When a neutral O vacancy (site 1 of 2) in Ac2ZnMnO6 [C2/m] (30-atom cell) is calculated with B3LYP (remark: doubtful: the moment doesn't fit the electron count, so bands are partly filled on this k-mesh), the theoretical widest DOS gap near the Fermi level E<sub>F</sub> is 1.755 eV, the theoretical occupied-unoccupied gap is 0.000 eV, the net spin magnetic moment per cell is 10 μB and the largest atomic spin magnetic moment is 3.218 μB.
We ran HISS on a neutral Sc vacancy (site 2 of 3) in Sc5InN6 [Pmmm] (48-atom cell) (remark: doubtful: the moment doesn't fit the electron count, so bands are partly filled on this k-mesh) and found that its theoretical widest DOS gap near the Fermi level E<sub>F</sub> is 0.923 eV, its theoretical occupied-unoccupied gap is 0.000 eV, its net spin magnetic moment per cell is 1.5 μB and its largest atomic spin magnetic moment is 0.577 μB.
We ran vdW-DF3-opt2 on a Ge substitutional on P in TiBaP<sub>2</sub>S<sub>8</sub> [#147] (1 in 6) and found that its theoretical widest DOS gap near the Fermi level E<sub>F</sub> is 0.725 eV and its theoretical occupied-unoccupied gap is 0.000 eV.
We ran HSE06 on CdMgSTe [#25] and found that its theoretical widest DOS gap near the Fermi level E<sub>F</sub> is 1.909 eV and its theoretical occupied-unoccupied gap is 1.909 eV.
When Ba2V3O9 [P21] is calculated with HISS, the theoretical widest DOS gap near the Fermi level E<sub>F</sub> is 4.134 eV, the theoretical occupied-unoccupied gap is 4.134 eV and the largest atomic spin magnetic moment is 0.785 μB.
When a neutral Te vacancy defect (site 1 of 4) in ZnCdSeTe [#1] (32-atom cell) is calculated with HSE06, the theoretical widest DOS gap near the Fermi level E<sub>F</sub> is 1.596 eV and the theoretical occupied-unoccupied gap is 1.596 eV.
We ran HISS on a Sb substitutional on As (site 3 of 5) in Ga<sub>2</sub>In<sub>4</sub>PAs<sub>5</sub> [#25] (1 in 10) and found that its theoretical widest DOS gap near the Fermi level E<sub>F</sub> is 0.988 eV and its theoretical occupied-unoccupied gap is 0.988 eV.
We ran r2SCAN on a Se substitutional on Te in CuBa<sub>2</sub>TeO<sub>6</sub> [#139] (1 in 4) and found that its theoretical widest DOS gap near the Fermi level E<sub>F</sub> is 0.202 eV and its theoretical occupied-unoccupied gap is 0.202 eV.
When a Te substitutional on Se (site 2 of 2) in Al<sub>2</sub>Cu<sub>2</sub>SSe<sub>3</sub> [#5] (1 in 18) is calculated with PBEsol, the theoretical widest DOS gap near the Fermi level E<sub>F</sub> is 1.091 eV and the theoretical occupied-unoccupied gap is 1.091 eV.
Experimentally, SrHfO3 (Pnma) has a band gap of 6.1 eV (film, spectroscopic ellipsometry). When V substituting for Sr in SrHfO3 [Pnma] (1 in 8) is calculated with HSE06, the theoretical widest DOS gap near the Fermi level E<sub>F</sub> is 3.295 eV, the theoretical occupied-unoccupied gap is 3.295 eV, the net spin magnetic moment per cell is 3 μB and the largest atomic spin magnetic moment is 2.398 μB.
When a neutral Pb vacancy (site 1 of 5) in Pb5SnS4Se2 [Pm] (24-atom cell) is calculated with r2SCAN, the theoretical widest DOS gap near the Fermi level E<sub>F</sub> is 0.398 eV and the theoretical occupied-unoccupied gap is 0.000 eV.
We ran HSE06 on TiCs<sub>2</sub>F<sub>6</sub> [#225] and found that its theoretical widest DOS gap near the Fermi level E<sub>F</sub> is 7.334 eV and its theoretical occupied-unoccupied gap is 7.334 eV.
When a S substitutional on O (site 4 of 6) in MnRbO<sub>2</sub> [#2] (1 in 12) is calculated with HSE06 (remark: not the ground state), the theoretical widest DOS gap near the Fermi level E<sub>F</sub> is 2.743 eV, the theoretical occupied-unoccupied gap is 2.743 eV, the net spin magnetic moment per cell is 24 μB and the largest atomic spin magnetic moment is 3.454 μB.
We ran GW (G₀W₀@r2SCAN) on Bi<sub>2</sub>SrO<sub>4</sub> [#12] and found that its theoretical widest DOS gap near the Fermi level E<sub>F</sub> is 4.142 eV and its theoretical occupied-unoccupied gap is 4.142 eV.
We ran HSE06 on a neutral Tl vacancy in Na2TlInS4 [P2/m] (32-atom cell) and found that its theoretical widest DOS gap near the Fermi level E<sub>F</sub> is 1.159 eV, its theoretical occupied-unoccupied gap is 0.000 eV, its net spin magnetic moment per cell is 3 μB and its largest atomic spin magnetic moment is 0.383 μB.
In the lab, undoped TiSr2O4 (I4/mmm) shows a band gap of 3.52 eV (powder, 295 K, diffuse reflectance). We ran HSE06 on a Co substitutional on Ti in Ruddlesden-Popper TiSr<sub>2</sub>O<sub>4</sub> [#139] (1 in 5) (remark: doubtful) and found that its theoretical widest DOS gap near the Fermi level E<sub>F</sub> is 2.317 eV.
When a Pb substitutional on Ge in Ge<sub>3</sub>Si<sub>3</sub>N<sub>8</sub> [#174] (1 in 6) is calculated with HSE06, the theoretical widest DOS gap near the Fermi level E<sub>F</sub> is 3.736 eV and the theoretical occupied-unoccupied gap is 3.736 eV.
When a Si substitutional on Bi in Al<sub>2</sub>Bi<sub>2</sub>SrO<sub>7</sub> [#155] (1 in 8) is calculated with HSE06, the theoretical widest DOS gap near the Fermi level E<sub>F</sub> is 2.459 eV, the theoretical occupied-unoccupied gap is 2.459 eV, the net spin magnetic moment per cell is 1 μB and the largest atomic spin magnetic moment is 0.106 μB.
We ran TM on NbCu<sub>3</sub>S<sub>3</sub>Se [#160] and found that its theoretical widest DOS gap near the Fermi level E<sub>F</sub> is 1.594 eV and its theoretical occupied-unoccupied gap is 1.594 eV.
We ran B3PW91 on tetragonal Mo<sub>3</sub>Gd<sub>2</sub>O<sub>12</sub> and found that its theoretical widest DOS gap near the Fermi level E<sub>F</sub> is 5.305 eV, its theoretical occupied-unoccupied gap is 5.305 eV and its largest atomic spin magnetic moment is 6.834 μB.
We ran HSE06 on a neutral Pb vacancy defect (site 1 of 4) in Pb<sub>4</sub>Mg<sub>3</sub>S<sub>3</sub>Se<sub>4</sub> [#160] (42-atom cell) and found that its theoretical widest DOS gap near the Fermi level E<sub>F</sub> is 1.011 eV and its theoretical occupied-unoccupied gap is 0.000 eV.
When In substituting for Ga (site 2 of 2) in Sc5Ga3N8 [P2/m] (1 in 6) is calculated with evGW0@PBEsol, the theoretical widest DOS gap near the Fermi level E<sub>F</sub> is 2.371 eV and the theoretical occupied-unoccupied gap is 2.371 eV.
When a neutral Cd vacancy defect in Zn<sub>2</sub>HgCdS<sub>4</sub> [#111] (32-atom cell) is calculated with DSH (remark: doubtful: a hybrid seldom loses a moment, so this one has probably kept a false state from its start), the theoretical widest DOS gap near the Fermi level E<sub>F</sub> is 2.025 eV, the theoretical occupied-unoccupied gap is 0.000 eV, the net spin magnetic moment per cell is 0.000 μB and the largest atomic spin magnetic moment is 0.000 μB.
When a neutral Zr vacancy defect in TiZrPb<sub>2</sub>O<sub>6</sub> [#8] (40-atom cell) is calculated with HSE06, the theoretical widest DOS gap near the Fermi level E<sub>F</sub> is 1.928 eV and the theoretical occupied-unoccupied gap is 1.928 eV.
In the lab, undoped GeS (Pnma) shows a band gap of 1.59 eV (single crystal, room-temperature absorption). We ran HSE06 on a Pb substitutional on Ge in GeS [#11] (4.17% Pb) and found that its theoretical widest DOS gap near the Fermi level E<sub>F</sub> is 0.964 eV and its theoretical occupied-unoccupied gap is 0.964 eV.
As measured, undoped MgSiN2 (wurtzite-type superstructure, orthorhombic, Pna21) has a band gap of 5.6 eV (powder, X-ray absorption and emission spectroscopy). When a Se substitutional on N (site 2 of 2) in orthorhombic MgSiN<sub>2</sub> [#33] (3.12% Se) is calculated with r2SCAN+D4, the theoretical widest DOS gap near the Fermi level E<sub>F</sub> is 2.741 eV and the theoretical occupied-unoccupied gap is 1.382 eV.
We ran HSE06 on a neutral Ti vacancy defect in Ti<sub>2</sub>Mg<sub>2</sub>SrO<sub>7</sub> [#44] (24-atom cell) and found that its theoretical widest DOS gap near the Fermi level E<sub>F</sub> is 1.251 eV, its theoretical occupied-unoccupied gap is 0.000 eV, its net spin magnetic moment per cell is 4 μB and its largest atomic spin magnetic moment is 0.787 μB.
When a neutral Ar interstitial defect in SrGe<sub>2</sub> [#62] (24-atom cell) is calculated with r2SCANh (remark: doubtful), the theoretical widest DOS gap near the Fermi level E<sub>F</sub> is 0.217 eV and the theoretical occupied-unoccupied gap is 0.217 eV.
When Hf<sub>3</sub>Sr<sub>3</sub>HO<sub>8</sub> [#79] (far pair) is calculated with HSE06 (remark: doubtful: a hybrid seldom loses a moment, so this one has probably kept a false state from its start), the theoretical widest DOS gap near the Fermi level E<sub>F</sub> is 4.851 eV, the theoretical occupied-unoccupied gap is 0.000 eV, the net spin magnetic moment per cell is 0.000 μB and the largest atomic spin magnetic moment is 0.000 μB.
We ran LDA on a Sb substitutional on Te in W<sub>2</sub>Se<sub>3</sub>Te [#10] (1 in 4) and found that its theoretical widest DOS gap near the Fermi level E<sub>F</sub> is 0.804 eV and its theoretical occupied-unoccupied gap is 0.000 eV.
When a Cr substitutional on Rh in RhK<sub>2</sub>Rb<sub>2</sub>O<sub>4</sub> [#12] (1 in 4) is calculated with r2SCAN0 (remark: doubtful), the theoretical widest DOS gap near the Fermi level E<sub>F</sub> is 2.273 eV.
When a neutral O vacancy defect in heterogenite (HCoO<sub>2</sub>) [#166] (64-atom cell) is calculated with r2SCAN+rVV10, the theoretical widest DOS gap near the Fermi level E<sub>F</sub> is 1.551 eV and the theoretical occupied-unoccupied gap is 1.551 eV.